Calculated properties

MnCoAl2 [P4/mmm], +1.2% biaxial strain in the (110) plane; PBEsol; V/N: 11.9 Å^3/atom
hexagonal Mo3NbN4 [P63mc, hexagonal], 5 GPa; PET-OMAD-S (machine-learned potential); V/N: 9.9 Å^3/atom
tetragonal AlAuCa2O4 [P4/mmm, tetragonal]; PBE; V/N: 13.3 Å^3/atom
hexagonal TiS [P-6m2, hexagonal], -1% axial strain in the [0001] direction; PET-OMAD-S (machine-learned potential); V/N: 14.2 Å^3/atom; vs observed: unstrained TiS (R-3m): volume = 14.86 Å³/atom (diffraction)
monoclinic ordered CaBr1.5Cl0.5 [Pm, monoclinic]; r2SCAN; V/N: 31.8 Å^3/atom
TiWO5 [Pm], +2% biaxial strain in the (001) plane; r2SCAN; V/N: 12.3 Å^3/atom
hexagonal Ir5La [P6/mmm, hexagonal]; PBEsol; V/N: 17.5 Å^3/atom; vs observed: volume = 17.68 Å³/atom (diffraction)
hexagonal Co6ZrGe6 [P6/mmm, hexagonal], (0001) biaxial strain, ε = +2%; r²SCAN+rVV10; V/N: 13.2 Å^3/atom; vs observed: unstrained Co6ZrGe6 (P6/mmm): volume = 13.32 Å³/atom (diffraction)
InAlAsBi [Pmm2], -2% biaxial strain in the (100) plane; PBEsol+D3; V/N: 29.0 Å^3/atom
rhombohedral ScInO3 [R32, rhombohedral]; MACE-MPA-0 (machine-learned potential); V/N: 12.6 Å^3/atom
cubic MoGe [P213, cubic], (001) biaxial strain, ε = +1%; PBE; V/N: 15.8 Å^3/atom
GdCuSb2 [P4/nmm], -1% biaxial strain in the (100) plane; PBE; V/N: 23.1 Å^3/atom